DFT results

Formula & Space group & Case & experimental value & Theory & Volume per atom [A^3/atom] \\
\hline
orthorhombic AgAu & Pbcm, no. 57 & 2/2 superlattice & - & EAM (force field) & 16.9 \\
Zn2SeS & P4/mmm & 3 + 3 superlattice & - & r2SCAN & 17.5 \\
orthorhombic NaCuZrS₃ & Cmcm, no. 63 & - & - & r2SCAN & 19.5 \\
rhombohedral Hf₂Zr₂CuZnGa₂ & R3m, no. 160 & 4/4 superlattice & - & PBEsol & 17.5 \\
orthorhombic Ba₂ZrNbO₆ & Pmma, no. 51 & 2/2 superlattice & - & MACE-MPA-0 (machine-learned potential) & 14.9 \\
tetragonal SrLu₂H₈ & P4/mmm, no. 123 & - & - & r2SCAN & 13.7 \\
MoSi2-type Au₂Al & I4/mmm, no. 139 & - & - & HSE06 & 16.4 \\
Sc2RuLi & Fm-3m & - & - & PET-OMat-S (machine-learned potential) & 17.4 \\
cubic MnFe₂Si & Fm3̄m, no. 225 & - & volume = 10.92 Å³/atom (diffraction) & WC & 10.7 \\
ScBi & P63/mmc & - & - & PBEsol & 26.5 \\
tetragonal Y₃PAs₂ & I4/mmm, no. 139 & - & - & LDA & 22.5 \\
hexagonal MgB₂ & - & - & volume = 9.68 Å³/atom (diffraction) & WC & 9.5 \\
AgIn3As2Se2 & P-4m2 & - & - & r2SCAN & 28.3 \\
rhombohedral SrCaO₂ & R3̄m, no. 166 & 2/2 superlattice & - & r2SCAN & 15.5 \\
B82-Zr₂Al & P6₃/mmc, no. 194 & - & - & MACE-MPA-0 (machine-learned potential) & 20.4 \\
CuAu-ordered CuInS₂ & - & - & CuInS2 (I-42d): volume = 21.20 Å³/atom (diffraction) & HSE06 & 21.5 \\